## NiY<sub>2</sub>BaO<sub>5</sub> (Immm, no. 71)
r2SCAN+U results
calculated bandgap: 2.7 eV
measured: band gap 2.3 eV (photoemission and inverse photoemission)

## PbLiF<sub>3</sub> (R3c, no. 161)
an optimally tuned hybrid with spin-orbit coupling results
calculated bandgap: 6.8 eV